Simulation summary

compound	symmetry	case	theory	remark	result	measured
La2Ir3Al	R-3m	-	r2SCAN	-	volume 19.2 Å³/atom	-
Y3InO6	R-3	-	HSE06	-	computed least direct gap 5.37 eV	Y1.5In0.5O3 (alloy, Ia-3): band gap = 4.7 eV (film, UV-vis transmission)
Al2CS	R-3m	-	r2SCAN	-	shear modulus 27 GPa; Young's modulus 67 GPa	-
CuMg2InS4	Pmn21	-	HSE06	-	energy of formation -1.10 eV/atom	-
SrY2Se4	Pnma	-	HSE06	-	computed least direct gap 2.21 eV; computed band gap with spin-orbit coupling 2.13 eV	-
Ni4Zn3Si	P4/mmm	-	r2SCAN	-	density 8.34 g/cm³; energy above competing phases 24 meV/atom; cohesive energy 3.79 eV/atom; states at Fermi level 0.36 per eV per atom	-
NbPd6In	P4/mmm	(113) surface	r2SCAN	-	work function 4.63 eV	-
InAsF6	R-3	-	HSE06	-	computed band gap 4.72 eV	-
LiCu2	Fd-3m	-	r2SCAN	-	bulk modulus 85 GPa	-
CaGe2B2O8	Pnma	-	r2SCAN	-	shear modulus 53 GPa; Young's modulus 135 GPa	-
InZr4Te8	R-3m	-	r2SCAN	-	net moment 0.00 μB/atom	-
Rh3Se8(10-11) slab	R-3	-	RPBE	-	adsorption energy of OH by RPBE 0.63 eV; adsorption energy of OOH by RPBE 3.73 eV; adsorption energy of OH less that of OOH by RPBE -3.102 eV	-
SiTe	Cmc21	(010) surface	r2SCAN+rVV10	-	semilocal electron affinity 4.02 eV; semilocal ionisation energy 4.67 eV	-
cubic VN	-	non-spin-polarized	r2SCAN	-	energy of formation -1.15 eV/atom	VN (Fm-3m): formation enthalpy = -217.2 kJ/mol (298 K)
YBiO4	P2/c	-	the study of doping limits (r2SCAN, against HSE06's band edges)	-	p-type doping limit above the valence-band top 1.22 eV; n-type doping limit below the conduction-band bottom -0.25 eV	-
W13Mo3(010) slab	Amm2	-	r2SCAN	-	surface energy 3.43 J/m2	-
Y2PtGe(11-2) slab	P21/m	-	r2SCAN	-	surface energy 1.11 J/m2	-
MgZn3Te4	I-42m	-	G0W0 with spin-orbit coupling	-	computed band gap 2.57 eV	MgZn3Te4 (alloy, F-43m): band gap = 2.4 eV (UV-vis-NIR transmittance)
BiGa24Al7N32	P1	-	r2SCANh	-	computed band gap with spin-orbit coupling 2.01 eV; density 5.78 g/cm³; energy above competing phases 64 meV/atom	-
SrCd	Pm-3m	-	r2SCAN	another defect is cheaper	energy of the cheapest swap of two unlike atoms 2.15 eV	-
Ba(SCN)Cl	P21/m	-	HSE06	-	net moment 0.00 μB/atom	-
ZnBeSi2N4	I-4	-	r2SCAN+rVV10	-	net moment 0.00 μB/atom	-
MoIn3Al8Sb12	P1	-	HSE06	-	computed band gap 0.27 eV	-
Ti4NbN4(001) slab	I4/m	-	RPBE	on (001), O next to Ti, H to N	energy of H2O's fragments side by side in RPBE 0.12 eV	-